Simulation summary

Formula, Symmetry, Case, Functional, Remark, Theoretical minimum vertical band gap [eV], observed
WMoS4, -, two-dimensional crystal, PBEsol, -, 1.819, -
orthorhombic perovskite BaTiO3, -, -, HSE06, -, 3.770, "BaTiO3 (P4mm): smallest direct gap = 3.05 eV (298 K, optical absorption)"
GeHf5N8, Pm, -, PBE, -, 1.353, -
WS2, P63/mmc, "+1% biaxial strain in the (0001) plane, other dimensions held", PBE, -, 1.721, "unstrained WS2 (P63/mmc): smallest direct gap = 2.0 eV (300 K, A exciton transition energy, exciton binding not added)"
BiSbSe2Te, -, sheet, HSE06@PBE, -, 1.723, -
orthorhombic tridymite (SiO2), C2221, -, HSE06@PBE, -, 7.359, "SiO2 (P42/mnm): optical gap = 8.75 eV (single crystal, 290 K, optical absorption threshold)"
Ba2SrHf3O9, P4/mmm, in the unit cell of Ba2CaHf3O9, PBE0@PBE, -, 6.337, -
3C-SiC, F-43m, -1% biaxial strain in the (001) plane, PBE, -, 4.527, "unstrained SiC (cubic, F-43m): smallest direct gap = 6.0 eV (300 K)"
Cd2SSe, P-4m2, "ε_[100] = +2%, uniaxial", HSE06@PBE, -, 1.470, -
In2GaAlO6, P-6m2, -, LDA, -, 1.817, -
WMoTe4, -, two-dimensional crystal, HSE06@PBE, -, 1.693, -
TiSn3S2Se6, P3m1, -, PBE+D3(BJ), -, 0.403, -
AgLiTa2O6, R3, -, HSE06@PBE, -, 4.326, -
Pb5Ge3O8, Cm, at a pressure of 1 GPa, GLLB-SC, -, 2.183, -
MgZnO2, P3m1, at a pressure of 10 GPa, HSE06@PBE, -, 3.841, "MgZnO2 (alloy, P63mc): band gap = 4.5 eV (film)"
In2AlP3, I-4m2, -, PBE, -, 1.351, -
SiHfO4, P4/nbm, -, HSEsol, -, 5.798, -
rutile GeO2, -, -, WC, -, 1.455, "optical gap = 5.35 eV (rutile, direct-allowed transition)"
ilmenite-type LiAsO3, -, +0.8% biaxial strain parallel to (0001), GW (G0W0@PBE), -, 6.011, -
PbHfO3, Amm2, +2.4% biaxial strain in the (100) plane, r2SCAN, -, 3.429, "unstrained PbHfO3 (perovskite, Pbam): band gap = 3.4 eV (optical measurement)"
YScTa2O8, P2, -, GLLB-SC, -, 6.970, -
Ga8PAs7, Pm, -, HSE06, -, 1.191, -
Ge2Sb2Se5, Cm, "+1.6% biaxial strain in the (010) plane, other dimensions held", r2SCAN, -, 0.366, -
SnGe4Te5, Cm, +2.4% biaxial strain parallel to (001), HSE06@PBE, "doubtful: the step to a band edge, which was taken from another method's bands, may not hold here", 0.845, -